Computed values

MgTe (F-43m) by DFT-PBE → hole effective mass (harmonic mean over directions) 0.417 m_e
hexagonal Be-Zr compound Be5Zr (P6/mmm, #191) by DFT-PBEsol → DOS within ~0.2 eV of EF 0.254 states/eV per atom, direction-averaged Drude plasma frequency 3.437 eV, basal-plane Drude plasma energy ħω_p 3.392 eV, Drude ħω_p (c-axis component) 3.525 eV, ⟨ρλ⟩ (orientational average) 19.75 10⁻¹⁶ Ω m², ρλ figure of merit for basal-plane transport 20.13 10⁻¹⁶ Ω m²
Sb2RuFeO6 (Pmm2) by DFT (r2SCAN) → total magnetic moment per atom 0.46 μB per atom
cubic titanium trialuminide by PET-MAD-S 1.6 (machine-learned potential) → shear modulus (VRH average) 66.60 GPa, E_VRH 162.3 GPa, C11 166.6 GPa, C12 60.67 GPa, C44 77.64 GPa, Poisson's ratio (Voigt–Reuss–Hill average) 0.218 [measured: TiAl3 (tI8, I4/mmm): shear modulus = 93 GPa (polycrystal, average of single-crystal constants); TiAl3 (I4/mmm): Young's modulus = 215 GPa, Poisson's ratio = 0.196 (ultrasonic pulse echo)]
In5PAs4 (I-4), +2% biaxial strain in the (001) plane by DFT-PBEsol → lowest q = 0 optical phonon frequency ν_opt (minus sign if imaginary) 58.98 cm^-1
orthorhombic Co-Fe-Al compound Co2FeAl (Cmmm, #65), Cmmm order with 67% unlike pairs by PET-OMat-S (machine-learned potential) → formation energy from the elements -0.34 eV atom⁻¹ [measured: Co2FeAl (alloy, Pm-3m): formation enthalpy = -90 kJ/mol, or -0.2332 eV/atom (298 K, high-temperature direct synthesis calorimetry)]
CuAu-I ordered In0.5Ga0.5As (P-4m2, #115), -0.75% biaxial strain in the (001) plane by PBE+D3(BJ) → theoretical bandgap 0.00 eV [measured: In0.5Ga0.5As (alloy): band gap = 0.8 eV (polycrystal, 100 K, direct, n = 5e16 to 2.5e18 cm-3, photoconductivity)]
orthorhombic lanthanum iron lead oxide La3FePbO8 (Cmcm, #63) by PBE+U → formation energy from the elements -2.85 eV atom⁻¹
monoclinic platinum palladium nickel silicide PtPd2NiSi4 (Pm, #6) by DFT-PBEsol → average volume per atom 14.0 Å3/atom
trigonal GaBNAs (P3m1, #156) by rev-vdW-DF2 → formation energy from the elements 0.27 eV atom⁻¹
trigonal ordered Si0.5Ge0.5 (P3m1, #156) by DFT (LDA) → lowest q = 0 optical phonon frequency ν_opt (minus sign if imaginary) 63.64 cm^-1
rhombohedral ordered AlP0.875As0.125 (R3, #146) by r²SCAN+D3(BJ) → theoretical bandgap 1.34 eV
tetragonal lanthanum scandium aluminum oxide LaScAl2O6 (P4/mmm, #123) by MACE-MPA-0+D3(BJ) (machine-learned potential) → shear modulus (VRH average) 112.3 GPa, E_VRH 285.3 GPa, C11 345.0 GPa, C12 146.9 GPa, C13 124.7 GPa, C33 378.3 GPa
AgIn (C2/m), -3.6% biaxial strain in the (001) plane by DFT (r2SCAN) → average volume per atom 20.0 Å3/atom
monoclinic ordered In0.5Sc0.5N (C2/m, #12) by PET-OMAD-S (machine-learned potential) → bulk modulus B0 181 GPa
hexagonal cobalt zirconium nickel germanide Co6ZrNiGe5 (P-6m2, #187) by PET-OMat-S (machine-learned potential) → lowest q = 0 optical phonon frequency ν_opt (minus sign if imaginary) -77.21 cm^-1
orthorhombic Cd-Ga-Bi compound CdGa2Bi2 (Cmmm, #65), on the lattice of CdAl2Bi2 by vdW-DF2 → DOS within ~0.2 eV of EF 0.532 states/eV per atom
orthorhombic Mg6SeTe5 (Cmmm, #65) by DFT-PBEsol → formation energy from the elements -0.88 eV atom⁻¹
cubic actinium zinc germanide Ac2ZnGe (Fm-3m, #225) by DFT (r2SCAN) → theoretical bandgap 0.00 eV
tetragonal ordered Ba0.5Sr0.5TiO3 (P4mm, #99) by PBE+U → CBM effective mass 0.71 m_e
Ga8TeSe7 (P3m1) by PET-OMat-S+D3(BJ) (machine-learned potential) → C44 8.89 GPa, Poisson's ratio (Voigt–Reuss–Hill average) 0.256
Pb9Si (R3m) by DFT-PBEsol → average volume per atom 38.8 Å3/atom
tetragonal ZnSnSSe (P4/mmm, #123), on the lattice of PbZnSSe by PBE+D3(BJ) → DOS within ~0.2 eV of EF 0.226 states/eV per atom, mean magnitude of the group velocity on the Fermi surface 7.838 10⁵ m/s
TiGeO4 (Cmmm), on the lattice of HfGeO4 by DFT-PBEsol → average nearest-neighbor distance 1.975 Å, average nearest-neighbor distance at the 6-coordinate Ti site 2.008 Å
orthorhombic indium gallium phosphide In2GaP3 (Imm2, #44), +4.5% shear strain between [010] and [001] by DFT-PBEsol → theoretical lowest direct bandgap 0.706 eV
tetragonal magnesium tin oxide MgSnO2 (P4mm, #99), on the lattice of CdSnO2 by PBE0@PBE → theoretical lowest direct bandgap 3.289 eV
tetragonal tin cadmium telluride SnCdTe2 (P4/mmm, #123) by DFT-PBEsol → average volume per atom 28.9 Å3/atom
trigonal ordered MoS0.5Se0.5Te (P3m1, #156) by hybrid DFT (HSE06) → theoretical bandgap 0.83 eV
CdI2-type platinum(IV) selenide, -1.5% biaxial strain in the (0001) plane by DFT (LDA) (remark: without LO-TO splitting) → highest optical phonon frequency at Γ 226 cm^-1
delta-tungsten mononitride (P-6m2, #187) by DFT-PBEsol → average volume per atom 10.1 Å3/atom [measured: volume = 10.23 Å³/atom (diffraction)]
orthorhombic lanthanum vanadium oxide La3VO6 (Cmc21, #36) by PBE+U → average volume per atom 16.3 Å3/atom
orthorhombic GeSiCSn (Pmm2, #25), at 16 GPa by WC → DOS within ~0.2 eV of EF 0.229 states/eV per atom, mean magnitude of the group velocity on the Fermi surface 8.989 10⁵ m/s